Computed values

When Eu1 Sn3 in #221 is calculated with r²SCAN, the volume is 27 Å^3/atom.
When Al9 Ca5 in #166 is calculated with r²SCAN, the lightness in the CIE L*a*b* color space is 81, the CIELAB a* (+ red, − green) is -1, the color parameter b* is -2 and the C*_ab is 3.
When Al1 N1 Sc1 Ti2 in #123 is calculated with r²SCAN, the Im ε_inter at ħω = 0.5 eV is 22, the Im ε_inter at ħω = 0.75 eV is 23, the Im ε_inter at ħω = 1 eV is 18, the Im ε_inter at ħω = 1.25 eV is 16, the Im ε_inter at ħω = 1.5 eV is 13 and the Im ε_inter at ħω = 2 eV is 20.
We ran r²SCAN on Ca5Zn4 in C2/m and found that its avg. Bader vol. (Ca) is 17.9 Å^3 and its avg. Bader vol. (Zn) is 40.1 Å^3.
We ran r2SCAN+rVV10 on C12H16F6O6 in #18 and found that its effective mass of electrons along the crystallographic a axis is 2.0 m₀.
We ran r²SCAN on Sc3ZrZn8 in P3m1 and found that its E_form is -0.4 eV atom⁻¹.
We ran r²SCAN on C1 Sn3 Zr5 in #193 and found that its bulk elastic modulus is 120 GPa.
We ran r²SCAN on B3 Co7 Nd2 in #191 and found that its volume is 12 Å^3/atom. In the lab, B3 Co7 Nd2 (P6/mmm) shows a volume of 12.12 Å³/atom (diffraction).